Computed values

Compound, Symmetry, System, experiment, Theory, Remark, Result
GdLaN2, R-3m, -, -, SevenNet-l3i5 (machine-learned potential), -, frequency of the highest optical mode at Γ in the computed cell 471.2 cm⁻¹
ordered Ti0.2Zr0.8, I4/m, -, -, PBEsol, -, "ab-plane ρ × λ 8.185 10⁻¹⁶ Ω m²; c-axis resistivity–mean free path product 8.149 10⁻¹⁶ Ω m²; isotropic Poisson ratio (VRH) 0.353; polycrystalline longitudinal elastic wave velocity vl 4.661 km s⁻¹; speed of sound (shear waves, polycrystal) 2.221 km s⁻¹; Debye temperature ΘD from the average sound velocity 269.1 K"
NaBi2TaO6, R3, (10-10) in-plane biaxial strain of +3%, -, PBEsol, without LO-TO splitting, maximum zone-center phonon frequency (no LO-TO splitting) 705 cm⁻¹
low-pressure magnesium boron nitride, -, at 12 gigapascals, Mg3BN3 (P63/mmc) at ambient pressure: volume 12.46 Å³/atom (diffraction), PET-OMat-S (machine-learned potential), -, volume 11.5 Å³ per atom
NaIO3, P63, -, -, PET-OMat-S (machine-learned potential), -, "mean κ_lat (T = 300 K) 1.160 W/m·K; κL (⊥ c, 300 K) 1.219 W/m·K; lattice thermal conductivity in the c direction at 300 K 1.042 W/m·K; average lattice thermal conductivity of the isotopically pure crystal at 300 K 1.160 W/m·K"
ordered TaAs0.25P0.75, Cm, -, -, HSE06, -, computed electronic band gap 0.00 eV
Zr2Ir3Al2, R-3m, in the Zr2Ir3In2 lattice, -, r2SCAN, without LO-TO splitting, maximum zone-center phonon frequency (no LO-TO splitting) 254 cm⁻¹
2H-silicon, -, (11-20) in-plane biaxial strain of -2%, "unstrained Si (diamond, Fd-3m): smallest direct gap 3.4 eV (approximate)", CAM-B3LYP, -, "computed Eg^dir 4.274 eV; elastic strain energy 13.05 meV atom⁻¹; average in-plane normal stress (+ tensile, − compressive) -5.135 GPa"